Simulation summary

Formula & Space group & System & Method & Remark & ω$_{max}$(Γ) [cm^-1] & expt. \\
\hline
ZrPt2Ag & I4/mmm & - & PBEsol & without LO-TO splitting & 202 & - \\
CaMgS$_2$ & P4/mmm, tetragonal & - & LDA & without LO-TO splitting & 334 & - \\
cadmium tin nitride (CdSnN$_2$) & I$\bar{4}$2d, tetragonal & - & PET-OMat-S (machine-learned potential) & without LO-TO splitting & 628 & - \\
SrLaRu & Cmcm, orthorhombic & - & PBEsol & without LO-TO splitting & 133 & - \\
sulfur dioxide (SO$_2$) & Aea2, orthorhombic & external pressure of 3 GPa & rev-vdW-DF2 & without LO-TO splitting & 1222 & SO2 (Aea2) at ambient pressure: highest zone-centre phonon 1322 cm⁻¹ (infrared absorption) \\
Cu5Ge & R32 & +2.4% biaxial strain in the (0001) plane & HSE06 & without LO-TO splitting & 226 & - \\
CaMg & Pm$\bar{3}$m, cubic & in the CaZn lattice & PBEsol & without LO-TO splitting & 278 & - \\
SnGe$_5$Se$_5$Te & P3m1, trigonal & external pressure of 1.5 GPa & HSE06 & without LO-TO splitting & 207 & - \\